PBEsol run on Mn2Mg2S3Se (space group C2/m) finished: lattice parameter a = 6.338 angstrom, cell length b = 3.661 angstrom, c-axis lattice parameter = 12.17 angstrom, density ρ = 3.985 g/cm^3, average nearest-neighbour interatomic distance = 2.557 angstrom, conventional-cell β = 100.0 °
r2SCAN run on Ti3SbO2 (space group P-3m1), at 6 GPa finished: lattice parameter a = 3.048 angstrom, c-axis lattice parameter = 9.273 angstrom, density ρ = 6.619 g/cm^3, average nearest-neighbour interatomic distance = 2.241 angstrom, distance from oxygen to the closest atom in its first coordination shell = 2.097 angstrom, largest O–ligand distance in the first coordination shell = 2.136 angstrom
r2SCAN+rVV10 run on Ge2BiSc3Te8 (space group Pm) finished: lattice parameter a = 7.209 angstrom, cell length b = 4.135 angstrom, c-axis lattice parameter = 14.49 angstrom, density ρ = 5.885 g/cm^3, average nearest-neighbour interatomic distance = 2.877 angstrom, conventional-cell β = 99.45 °
r2SCAN run on W3CrO12 (space group Cm), at 20 GPa finished: lattice parameter a = 10.26 angstrom, cell length b = 10.30 angstrom, c-axis lattice parameter = 3.757 angstrom, density ρ = 6.654 g/cm^3, average nearest-neighbour interatomic distance = 1.740 angstrom, distance from oxygen to the closest atom in its first coordination shell = 1.590 angstrom
r2SCAN run on Ge (space group Im-3m) finished: lattice parameter a = 3.346 angstrom, density ρ = 6.438 g/cm^3, average nearest-neighbour interatomic distance = 2.898 angstrom [experiment: Ge (α, Fd-3m): density = 5.32 g/cm³]
PBEsol run on SrPdFeAs2 (strontium palladium iron arsenide) (space group F222), uniaxial strain ∥ [001]: +0.8% finished: lattice parameter a = 5.846 angstrom, cell length b = 5.853 angstrom, c-axis lattice parameter = 11.27 angstrom, density ρ = 6.884 g/cm^3, average nearest-neighbour interatomic distance = 2.615 angstrom, distance from strontium to the closest atom in its first coordination shell = 3.291 angstrom
r2SCAN run on W4Mo3 (space group I4/mmm) finished: lattice parameter a = 3.165 angstrom, c-axis lattice parameter = 22.15 angstrom, density ρ = 15.32 g/cm^3, average nearest-neighbour interatomic distance = 2.739 angstrom
r2SCAN run on intermetallic Au2CuSn4 (space group C2/m), P = 1.5 GPa finished: lattice parameter a = 12.70 angstrom, cell length b = 4.156 angstrom, c-axis lattice parameter = 7.035 angstrom, density ρ = 10.01 g/cm^3, average nearest-neighbour interatomic distance = 2.682 angstrom, distance from tin to the closest atom in its first coordination shell = 2.691 angstrom
r2SCAN run on NiAs-type VS, P = 2.5 GPa finished: lattice parameter a = 3.157 angstrom, c-axis lattice parameter = 6.051 angstrom, density ρ = 5.276 g/cm^3, average nearest-neighbour interatomic distance = 2.369 angstrom, distance from sulfur to the closest atom in its first coordination shell = 2.369 angstrom, largest S–ligand distance in the first coordination shell = 2.369 angstrom [experiment: VS (NiAs type, P63/mmc) at ambient pressure: a = 3.33, c = 5.82 Å; VS (hexagonal, P63/mmc) at ambient pressure: density = 4.89 g/cm³ (theoretical density)]
PBEsol run on Ba3La3YO9 (barium lanthanum yttrium oxide) (space group R3) finished: lattice parameter a = 6.228 angstrom, c-axis lattice parameter = 26.66 angstrom, density ρ = 5.907 g/cm^3, average nearest-neighbour interatomic distance = 2.365 angstrom
r2SCAN run on γ-TiAl (space group P4/mmm) finished: lattice parameter a = 2.810 angstrom, c-axis lattice parameter = 4.066 angstrom, density ρ = 3.871 g/cm^3, average nearest-neighbour interatomic distance = 2.810 angstrom [experiment: TiAl (tetragonal P4/mmm): a = 2.831, c = 4.067 Å (phase in multiphase Ta-doped Ti-Al alloy, XRD Rietveld refinement); TiAl (γ, P4/mmm): density = 3.83 g/cm³]
HSE06+D3 run on CO2-III (remark: doubtful: two programs disagree under rVV10) finished: lattice parameter a = 5.582 angstrom, cell length b = 4.973 angstrom
r2SCAN run on ScGe2 (space group Cmcm), -0.8% biaxial strain in the (001) plane finished: lattice parameter a = 3.829 angstrom, cell length b = 14.96 angstrom, c-axis lattice parameter = 3.806 angstrom, density ρ = 5.794 g/cm^3, average nearest-neighbour interatomic distance = 2.675 angstrom, distance from scandium to the closest atom in its first coordination shell = 2.788 angstrom
r2SCAN run on intermetallic NbPd2 (space group Immm), P = 6 GPa finished: lattice parameter a = 2.800 angstrom, cell length b = 3.900 angstrom, c-axis lattice parameter = 8.333 angstrom, density ρ = 11.16 g/cm^3, average nearest-neighbour interatomic distance = 2.773 angstrom, distance from niobium to the closest atom in its first coordination shell = 2.773 angstrom
r2SCAN run on ScTe2 (scandium telluride) (space group Immm), uniaxial strain ∥ [010]: +0.5% finished: lattice parameter a = 3.997 angstrom, cell length b = 5.997 angstrom, c-axis lattice parameter = 13.83 angstrom, density ρ = 6.013 g/cm^3, average nearest-neighbour interatomic distance = 2.917 angstrom, distance from scandium to the closest atom in its first coordination shell = 2.891 angstrom
PBEsol run on intermetallic NbFeIrNi (space group Pmmm), biaxial ε_∥ = -3%, (001) plane finished: lattice parameter a = 3.580 angstrom, cell length b = 3.610 angstrom, c-axis lattice parameter = 3.887 angstrom, density ρ = 13.21 g/cm^3, average nearest-neighbour interatomic distance = 2.542 angstrom, distance from nickel to the closest atom in its first coordination shell = 2.542 angstrom
r2SCAN+D3(BJ) run on C4H8Cl2N8Zn (space group P21/c) finished: lattice parameter a = 4.881 angstrom, cell length b = 14.24 angstrom, c-axis lattice parameter = 15.19 angstrom, density ρ = 1.918 g/cm^3, average nearest-neighbour interatomic distance = 1.239 angstrom, conventional-cell β = 92.00 ° [experiment: a = 4.931, b = 14.616, c = 15.503 Å (single crystal, 293 K, single-crystal X-ray diffraction, on the paper's own axes)]
r2SCAN+D3(BJ) run on C4H10F4GeS2 (space group P21/c) (remark: doubtful: two programs disagree under rVV10) finished: lattice parameter a = 7.021 angstrom [experiment: a = 7.115, b = 11.182 Å (single crystal, 120 K, single-crystal X-ray diffraction, on the paper's own axes)]
r2SCAN+D3(BJ) run on C2H12Ga2N2 (space group P21/c), at 8 GPa finished: lattice parameter a = 4.631 angstrom, cell length b = 6.571 angstrom, c-axis lattice parameter = 9.029 angstrom, density ρ = 2.684 g/cm^3, average nearest-neighbour interatomic distance = 1.218 angstrom, distance from gallium to the closest atom in its first coordination shell = 1.545 angstrom
r2SCAN+D3(BJ) run on C10H8Br2Cl2N2Pt (space group P-1) finished: lattice parameter a = 3.939 angstrom, cell length b = 8.304 angstrom, c-axis lattice parameter = 10.13 angstrom, density ρ = 3.012 g/cm^3, average nearest-neighbour interatomic distance = 1.327 angstrom
rev-vdW-DF2 run on WTa2S4Te2 (space group P3m1) finished: lattice parameter a = 3.373 angstrom, c-axis lattice parameter = 19.86 angstrom, density ρ = 7.885 g/cm^3, average nearest-neighbour interatomic distance = 2.566 angstrom
r2SCAN run on Au6ZnGa (space group Cmmm) finished: lattice parameter a = 5.966 angstrom, cell length b = 14.68 angstrom, c-axis lattice parameter = 3.074 angstrom, density ρ = 16.25 g/cm^3, average nearest-neighbour interatomic distance = 2.765 angstrom, distance from zinc to the closest atom in its first coordination shell = 2.715 angstrom
r2SCAN+rVV10 run on Sn2W2S5Se3 (space group P3m1) finished: lattice parameter a = 3.517 angstrom, c-axis lattice parameter = 24.37 angstrom, density ρ = 6.375 g/cm^3, average nearest-neighbour interatomic distance = 2.534 angstrom
r2SCAN+rVV10 run on Ti2TeSe6 (space group C2/m) finished: lattice parameter a = 16.50 angstrom, cell length b = 3.676 angstrom, c-axis lattice parameter = 7.562 angstrom, density ρ = 5.207 g/cm^3, average nearest-neighbour interatomic distance = 2.579 angstrom, conventional-cell β = 104.1 °
r2SCAN run on Ba2FeTaO6 (barium iron tantalum oxide) (space group P4/mmm), P4/mmm site ordering, fraction of unlike pairs = 33% finished: lattice parameter a = 4.027 angstrom, c-axis lattice parameter = 8.314 angstrom, density ρ = 7.481 g/cm^3, average nearest-neighbour interatomic distance = 2.148 angstrom
r2SCAN+D3(BJ) run on VNb2WSe8 (vanadium niobium tungsten selenide) (space group Pmm2) finished: lattice parameter a = 3.398 angstrom, cell length b = 12.88 angstrom, c-axis lattice parameter = 5.875 angstrom, density ρ = 6.798 g/cm^3, average nearest-neighbour interatomic distance = 2.538 angstrom
r2SCAN run on Ga7N3As4 (space group R3m), P = 4 GPa finished: lattice parameter a = 3.617 angstrom, c-axis lattice parameter = 62.59 angstrom, density ρ = 5.828 g/cm^3, average nearest-neighbour interatomic distance = 2.136 angstrom, distance from nitrogen to the closest atom in its first coordination shell = 1.918 angstrom, largest N–ligand distance in the first coordination shell = 2.152 angstrom
r2SCAN run on Cd4Sb2S (space group I4/mmm) finished: lattice parameter a = 5.264 angstrom, c-axis lattice parameter = 14.04 angstrom, density ρ = 6.190 g/cm^3, average nearest-neighbour interatomic distance = 2.624 angstrom
PBEsol run on Cd2ZnMg3S4Se2 (space group P1) finished: lattice parameter a = 6.594 angstrom, cell length b = 7.036 angstrom, c-axis lattice parameter = 7.050 angstrom, density ρ = 3.798 g/cm^3, average nearest-neighbour interatomic distance = 2.427 angstrom
r2SCAN+rVV10 run on SnY4S7 (space group P-3m1) finished: lattice parameter a = 4.018 angstrom, c-axis lattice parameter = 21.66 angstrom, density ρ = 3.831 g/cm^3, average nearest-neighbour interatomic distance = 2.715 angstrom, distance from sulfur to the closest atom in its first coordination shell = 2.618 angstrom, largest S–ligand distance in the first coordination shell = 2.925 angstrom
PBEsol run on intermetallic Au2CuGa4 (space group C2/m), P = 1 GPa finished: lattice parameter a = 12.13 angstrom, cell length b = 3.791 angstrom, average nearest-neighbour interatomic distance = 2.509 angstrom, mean first-shell distance at the Ga site = 2.804 angstrom
PBEsol run on Re2Ba6N6O (space group R-3), biaxial ε_∥ = -0.8%, (0001) plane finished: lattice parameter a = 7.986 angstrom, c-axis lattice parameter = 17.20 angstrom, density ρ = 6.796 g/cm^3, average nearest-neighbour interatomic distance = 2.216 angstrom, distance from nitrogen to the closest atom in its first coordination shell = 1.808 angstrom, largest N–ligand distance in the first coordination shell = 1.808 angstrom